Simulation summary

- Cu (Fm-3m): GGA-PBE bulk elastic modulus 141 GPa; vs experiment: bulk modulus 140 GPa (cold-drawn)
- RuP2 (Pnnm), on the lattice of FeP2: PET-MAD-S 1.6+D3(BJ) (machine-learned potential) bulk elastic modulus 428 GPa
- CrB2 (chromium boride) (P63/mmc, hexagonal): GGA-PBEsol bulk elastic modulus 300 GPa; vs experiment: CrB2 (P6/mmm): bulk modulus 230 GPa (powder, high-pressure X-ray diffraction)
- WMoS2Se2 (Pm, monoclinic): SevenNet-l3i5+D3(BJ) (machine-learned potential) bulk elastic modulus 62 GPa
- Na2MgPbO4 (sodium magnesium lead oxide) (I-4m2, tetragonal), at 3 GPa: GGA-PBEsol bulk elastic modulus 106 GPa
- rutile HfO2 (P42/mnm): optB88-vdW bulk elastic modulus 216 GPa; vs experiment: HfO2 (PbCl2 type, Pnma): bulk modulus 340 GPa
- Cr2AlTaSe6 (R3): MACE-MPA-0 (machine-learned potential) bulk elastic modulus 61 GPa
- NbSi2 (niobium silicide) (P6222, hexagonal), on the lattice of MoSi2: GGA-PBEsol bulk elastic modulus 262 GPa; vs experiment: unstrained NbSi2 (P6222): bulk modulus 191.5 GPa (single crystal, resonant ultrasound spectroscopy)
- Mg4HfTiSe8 (magnesium hafnium titanium selenide) (P2221, orthorhombic): MACE-MPA-0+D3(BJ) (machine-learned potential) bulk elastic modulus 56 GPa
- Cd5HgS5Se (P3m1): Stillinger-Weber (force field) bulk elastic modulus 61 GPa
- CuO (P42/mmc): GGA-PBE bulk elastic modulus 141 GPa
- body-centered cubic Nb: WC bulk elastic modulus 179 GPa; vs experiment: bulk modulus 175.7 GPa (isothermal, diamond anvil cell XRD)
- wurtzite MgSe (P63mc): GGA-PBEsol bulk elastic modulus 48 GPa; vs experiment: MgSe (Fm-3m): bulk modulus 62.8 GPa (powder, energy-dispersive X-ray diffraction under pressure)
- LaBiSc2O6 (lanthanum bismuth scandium oxide) (P-3m1, trigonal): SevenNet-0 (machine-learned potential) bulk elastic modulus 143 GPa
- CuAu-ordered Ga2AsSb, on the lattice of Ga2PSb: PET-OMat-S (machine-learned potential) bulk elastic modulus 68 GPa
- ScInAl2N4 (P2/m): GGA-PBEsol bulk elastic modulus 223 GPa
- Mg3Hg2ZnS6 (magnesium mercury zinc sulfide) (P3m1, trigonal): GGA-PBE bulk elastic modulus 55 GPa
- PdAu7 intermetallic (Fm-3m, cubic): r²SCAN bulk elastic modulus 157 GPa
- cubic BSb: LDA bulk elastic modulus 112 GPa
- HgCuTa2O6 (mercury copper tantalum oxide) (R32, rhombohedral): MACE-MPA-0 (machine-learned potential) bulk elastic modulus 135 GPa
- Ta3Mo5 intermetallic (Pmmm, orthorhombic): EAM (force field) bulk elastic modulus 239 GPa
- L12 Pt3Zn (Pm-3m): GGA-PBE bulk elastic modulus 214 GPa
- RuRhAl2 intermetallic (P4/mmm, tetragonal): GGA-PBEsol bulk elastic modulus 217 GPa
- Ca2ZrSnO6 (P4/mmm): rigid-ion Morse (force field) bulk elastic modulus 171 GPa
- BaSiO3 (Amm2, orthorhombic): MACE-MPA-0 (machine-learned potential) bulk elastic modulus 82 GPa
- Sn7C3Ge4 (R3m, rhombohedral): PET-MAD-S 1.6 (machine-learned potential) bulk elastic modulus 67 GPa
- CdMnS2 (cadmium manganese sulfide) (C2/m, monoclinic): PET-OMat-S (machine-learned potential) bulk elastic modulus 73 GPa
- Hg4Se3Te (P3m1): LDA bulk elastic modulus 53 GPa
- InAl2Sb2As (Imm2, orthorhombic): GGA-PBEsol bulk elastic modulus 54 GPa
- Cu2Ga2S3Se (C2, monoclinic): PET-MAD-S 1.6+D3(BJ) (machine-learned potential) bulk elastic modulus 78 GPa
- Li2PbNP (P4/mmm), on the lattice of Li2PbNAs: RPBE bulk elastic modulus 44 GPa
- TiSi (titanium silicide) (Fm-3m, cubic): MACE-MPA-0 (machine-learned potential) bulk elastic modulus 114 GPa